Calculated properties

- Pb<sub>2</sub>Cd<sub>3</sub>SeTe<sub>4</sub> (Cm): M06-SX computed electronic band gap 1.72 eV
- Al<sub>7</sub>Sb<sub>5</sub>As<sub>2</sub> (R3m): HSE06 hybrid DFT computed electronic band gap 1.15 eV
- SnIBr<sub>2</sub> (C2/m): r2SCAN+D3(BJ) computed electronic band gap 2.21 eV
- Ag4In (R-3m): r2SCAN meta-GGA computed electronic band gap 0.00 eV
- ZrTiSSe<sub>3</sub> (Pm): r2SCAN meta-GGA (remark: doubtful: the gap is so narrow that the bands may be crossed or inverted) computed electronic band gap 0.06 eV
- HgGeBi<sub>2</sub> (I-42d), uniaxially strained by +0.8% along [110]: DFT (PBEsol) computed electronic band gap 0.00 eV
- C<sub>4</sub>H<sub>4</sub>GaI<sub>3</sub>N<sub>2</sub> (P-1), -2.4% biaxial strain parallel to (010): HSE06+D3(BJ) computed electronic band gap 3.26 eV
- monoclinic BeZnHg3Te5 (Pm, No. 6), biaxially strained by -3% in the (001) plane: GW (G0W0@r2SCAN) computed electronic band gap 0.65 eV
- Cd2Be4Se3Te3 (P3m1), +0.8% biaxial strain in the (0001) plane: CAM-B3LYP computed electronic band gap 4.00 eV
- W2MoS2Se2Te2 (P3m1), +3% biaxial strain in the (0001) plane: rev-vdW-DF2 computed electronic band gap 0.00 eV
- Rb<sub>2</sub>BaSn<sub>2</sub>Se<sub>4</sub> (C2/m): SOGGA11-X computed electronic band gap 2.47 eV
- YBiO2Se (Cmcm), -1.2% biaxial strain in the (100) plane: HSE06 hybrid DFT computed electronic band gap 2.35 eV
- VSe (P63/mmc), +1% biaxial strain in the (0001) plane: TASK (remark: not the ground state) computed electronic band gap 0.00 eV
- H<sub>4</sub>MnAs<sub>3</sub>NS<sub>6</sub> (R3), +2.25% biaxial strain parallel to (0001): r2SCAN0 computed electronic band gap 4.04 eV [experiment: unstrained H4MnAs3NS6 (R3): band gap 2.08 eV (optical absorption edge)]
- Ca<sub>2</sub>SnBiO<sub>6</sub> (R3): mTASK computed electronic band gap 0.00 eV
- Ge6Se5Te (C2/m), -1% biaxial strain in the (010) plane: r2SCAN meta-GGA (remark: doubtful: the gap is so narrow that the bands may be crossed or inverted) computed electronic band gap 0.02 eV
- C<sub>28</sub>H<sub>24</sub>N<sub>2</sub>O<sub>4</sub>S<sub>4</sub> (P-1): HSE06+D3 computed electronic band gap 1.93 eV
- BaPb<sub>3</sub>S<sub>4</sub> (P4/mmm): HSE06 hybrid DFT computed electronic band gap 1.34 eV
- Bi<sub>3</sub>As<sub>5</sub>Te<sub>6</sub> (Pm): HSE12 computed electronic band gap 0.00 eV
- RuAsP (P2/m): mBJ computed electronic band gap 0.26 eV [experiment: RuAsP (phase not stated): band gap 0.8 eV]
- Ni<sub>6</sub>Ga<sub>2</sub>Al (C2/m): HSEsol computed electronic band gap 0.00 eV
- Zr2PtNiSi4 (Cmc21): r2SCAN meta-GGA computed electronic band gap 0.00 eV
- Li<sub>5</sub>AgCu (Imm2): HSE06 hybrid DFT (remark: doubtful: it relaxed to a cell whose proportions differ from the given one's by over 8%) computed electronic band gap 0.00 eV
- Mg<sub>2</sub>Cd<sub>2</sub>S<sub>3</sub>Se (R3m): DFT (PBEsol) computed electronic band gap 1.60 eV
- BaCaN4 (C2), +3% shear strain between [001] and [010]: r2SCAN meta-GGA computed electronic band gap 0.00 eV
- Fe3CoNi8 (Cmmm), +0.5% biaxial strain in the (001) plane: HSE06 hybrid DFT computed electronic band gap 0.00 eV
- Sc<sub>2</sub>MnCuSi<sub>4</sub> (Amm2): r2SCAN meta-GGA computed electronic band gap 0.00 eV
- VW<sub>3</sub>O<sub>8</sub> (Pmmn): HSE06 hybrid DFT computed electronic band gap 0.00 eV
- C6H16ClN (P31c), at 0.5 GPa: CAM-B3LYP computed electronic band gap 10.29 eV
- Sc2MnCo3 (P-3m1), on the lattice of Sc2MnRh3: mBEEF computed electronic band gap 0.00 eV
- TiVPtS<sub>6</sub> (Cm): MS-B86bl computed electronic band gap 0.00 eV
- Fe<sub>2</sub>Co<sub>2</sub>Si (R-3m), at the lattice parameters of Fe<sub>2</sub>Co<sub>2</sub>Al: DFT (PBEsol) computed electronic band gap 0.00 eV